First-principles data

We ran GFN1-xTB (tight binding) on GeSi4C5 (I-4m2) and found that its V/N is 11.5 Å^3/atom. When GeBiSbTe4 (R-3m, No. 166) (+1% [1-100] uniaxial strain) is calculated with rVV10, the V/N is 33.4 Å^3/atom. We ran PBEsol on Ba<sub>2</sub>NI (R-3m) and found that its V/N is 31.1 Å^3/atom. When Fe5Co4Ni (Cmmm) is calculated with PET-OMat-S (machine-learned potential), the V/N is 11.5 Å^3/atom. We ran PET-OMAD-S (machine-learned potential) on MgZn<sub>3</sub>O<sub>4</sub> (P3m1) ((0001)-plane biaxial strain: -2.4%) and found that its V/N is 11.5 Å^3/atom. When Hg<sub>3</sub>Zn (Pm-3m) is calculated with TPSS, the V/N is 21.5 Å^3/atom. When cubic NbC ((001)-plane biaxial strain: +0.75%) is calculated with PET-OMat-S (machine-learned potential), the V/N is 11.6 Å^3/atom. Measurements on unstrained NbC (Fm-3m) find a volume of 11.16 Å³/atom (diffraction). We ran PET-OMAD-S (machine-learned potential) on Mg3CdF8 (Cmmm) and found that its V/N is 12.0 Å^3/atom. When NbVC (P3m1) is calculated with SevenNet-l3i5 (machine-learned potential), the V/N is 12.8 Å^3/atom. We ran SevenNet-0 (machine-learned potential) on AuNiSe2 (Amm2) (at 4.5 GPa) and found that its V/N is 20.8 Å^3/atom. We ran r2SCAN on La2HfN2Se2 (P-6m2) and found that its V/N is 21.3 Å^3/atom. We ran r2SCAN on B2 TiCu (Pm-3m) and found that its V/N is 14.4 Å^3/atom. In the lab, TiCu (P4/mmm) shows a volume of 14.08 Å³/atom (diffraction). We ran PBE on V<sub>2</sub>FeNiS<sub>2</sub> (Pm) and found that its V/N is 12.7 Å^3/atom. When LuZrPtAu3 (Cm) (at 4 GPa) is calculated with PET-MAD-S 1.6 (machine-learned potential), the V/N is 18.4 Å^3/atom. We ran PET-OMat-S (machine-learned potential) on Co4NiSi10 (C2/m) and found that its V/N is 12.8 Å^3/atom. When L10 NiFe (P4/mmm) is calculated with PBE, the V/N is 11.3 Å^3/atom. Measurements on it find a volume of 11.49 Å³/atom (diffraction).